Calculations on In5SbSe2Te7 [P3m1] (fixed Bi5SbSe2Te7 cell) with r²SCAN+D3(BJ) yield a calculated energy gap of 0.00 eV.
Calculations on BaSrIrO4 [I4mm] (biaxially strained by +2.4% in the (001) plane, cell otherwise fixed) with GGA-PBEsol yield a calculated energy gap of 0.00 eV.
Calculations on TaNbCo6 [P-6m2] with GGA-PBE yield a calculated energy gap of 0.00 eV.
With PBEsol+D3(BJ), we obtain for silica [Cc] (under uniaxial strain of +1% in the [010] direction) a calculated energy gap of 5.80 eV. When unstrained SiO2 (P3221) is measured, the optical gap is 9.65 eV (low-loss EELS onset).
Calculations on MgPbO2 [P4/nmm] (under uniaxial strain of +0.8% in the [001] direction) with LAK yield a calculated energy gap of 2.21 eV.
Calculations on BiSbSeTe2 [Cm] (biaxially strained by +3% in the (001) plane, cell otherwise fixed) with r²SCAN yield a calculated energy gap of 0.26 eV.
With HSE06@PBE, we obtain for GeBi3SbTe7 [P3m1] a calculated energy gap of 0.79 eV.
With GGA-PBE, we obtain for LiLaZrTiO6 [P2/m] a calculated energy gap of 1.93 eV.
Calculations on GaAl3As4 [Amm2] (ε_biax = +2.4% in the (100) plane) with HSE06@PBE yield a calculated energy gap of 1.54 eV. In experiments on unstrained Ga0.25Al0.75As (alloy, F-43m), the band gap is 2.0 eV (300 K, indirect, Schottky barrier photoresponse).
Calculations on Re2SSeTe2 [P3m1] with PBE+D3(BJ) yield a calculated energy gap of 0.00 eV.
Calculations on an isolated sheet of MoSeTe with GGA-PBE (remark: doubtful: the gap is so narrow that the bands may be crossed or inverted) yield a calculated energy gap of 0.09 eV.
With BLYP, we obtain for NiSn [Pnma] (under uniaxial strain of -0.75% in the [001] direction) a calculated energy gap of 0.00 eV.